Computed values

Task: estimate the PET-MAD-S 1.6 (machine-learned potential) result for Al4PAsBiSb (Pm).
Answer: volume 26.1 Å³ per atom

Q: What does PBEsol give for orthorhombic inverse perovskite Ca3SiO (Pnma) (at 1.5 gigapascals)?
A: The volume is 19.9 Å³ per atom.
Measurements on Ca3SiO (Pnma) at ambient pressure find a volume of 20.98 Å³/atom (diffraction).